Computed values

r²SCAN run on ZrMo2 Laves phase, Hf substituting for Zr (Hf_{Zr}), 1 of 8 replaced finished: density of states within about 0.4 eV of the Fermi level = 0.558 states/eV per atom
PBEsol run on EuGe2-type CaSi2 (P-3m1), (11-20) surface, 11.6 Å film finished: work function = 4.0 eV
PBE run on tetragonal RuFe2Ni (#123) finished: net moment = 1.4 μB per atom
LDA run on orthorhombic Hg2SeTe (#26) (remark: doubtful: it includes the strain energy of another functional's geometry) finished: energy of formation = -0.1 eV per atom
PBE+D3(BJ) run on trigonal VMoS2Se2 (#156), neutral vanadium vacancy defect (Va_{V}), 24-atom host supercell finished: density of states within about 0.4 eV of the Fermi level = 0.286 states/eV per atom, spin polarisation near the Fermi level = -2.39 %, net spin moment of the cell = 0.545 μB, largest spin moment on one atom = 0.217 μB
PBE run on D023-ZrGa3 finished: lattice constant a = 3.990 Å, lattice constant c = 17.57 Å, density = 7.131 g/cm³, mean distance to the nearest neighbour = 2.822 Å, shortest distance between two atoms = 2.821 Å [observed: a = 3.965, c = 17.461 Å (tetragonal)]
r²SCAN run on Al3In2GaTe3Se3, 2D sheet (remark: doubtful) finished: electron affinity = 3.5 eV
LDA run on trigonal InGaNAs (#156), (11-20) face, d_slab = 7.5 Å finished: electron affinity = 4.8 eV
PBEsol run on trigonal NiCuAl3 (#156), (11-20) face, d_slab = 6.1 Å finished: surface energy = 1.6 J/m²
r2SCAN+rVV10 run on Hf2VCN2 (Imm2), (010) surface, 6.6 Å film (remark: doubtful: it includes the strain energy of another functional's geometry) finished: surface energy = 1.7 J/m²
MACE-MPA-0+D3(BJ) (machine-learned potential) run on InGaAl2O6 (R3), neutral Ga vacancy, 40-atom cell, from the pure elements finished: defect formation energy = 8.8 eV
PBE run on zinc gallium oxide spinel, neutral Zn vacancy defect (Vac_{Zn}), 28-atom host supercell finished: net spin moment of the cell = 2 μB, largest spin moment on one atom = 0.415 μB
PBEsol run on tetragonal TiCuAl4 (#139), Si substituting for Al (Si_{Al}), 1 of 16 replaced finished: lattice constant a = 6.282 Å, lattice constant c = 5.486 Å, mean distance from the doped site to its 6 nearest neighbours = 2.633 Å, change in volume per atom = -1.357 %
PBE run on cubic YAuCu4 (#216), neutral Y vacancy defect (Vac_{Y}), 24-atom host supercell finished: density of states within about 0.4 eV of the Fermi level = 0.468 states/eV per atom
PBE run on monoclinic Ba2BiTaO6 (#6), neutral interstitial O (O_{i}), 30-site supercell, all Δμ = 0 relative to the elemental phases finished: defect formation energy = -0.9 eV
PBE run on Zn6SeSTe4 (C222) finished: longitudinal speed of sound in a polycrystal = 3.921 km/s, transverse speed of sound in a polycrystal = 2.143 km/s, elastic Debye temperature = 237.8 K
LDA run on Pt2Mo-type MoNi2 (Immm), (110) surface, 10.5 Å film finished: density of states within about 0.2 eV of the Fermi level = 0.853 states/eV per atom
PBEsol run on tetragonal ScInN2 (#123) finished: volume = 12 Å³ per atom
PBE run on IrNiGe2 (P21/m), (010) surface, 3.6 Å film finished: density of states within about 0.2 eV of the Fermi level = 0.654 states/eV per atom
PBEsol run on Na2CuP (Cmcm) finished: lattice constant a = 8.634 Å, lattice constant b = 6.885 Å, lattice constant c = 5.180 Å [observed: a = 8.67, b = 6.98, c = 5.3 Å (on the paper's own axes)]
PBE run on hexagonal Hf3Nb2Al3 (#193) finished: density of states within about 0.4 eV of the Fermi level = 0.704 states/eV per atom
PBEsol run on Mg4PbP2As2 (P4/mmm), neutral Pb-on-As antisite (8-fold site), 36-atom cell, from the pure elements finished: defect formation energy = 2.0 eV
PBEsol+D3(BJ) run on half-Heusler LiCdAs (F-43m), (110) surface, 11.2 Å film finished: electron affinity = 3.9 eV
optB88-vdW run on orthorhombic CoNiCu (#44), (100) face, d_slab = 4.9 Å finished: work function = 4.3 eV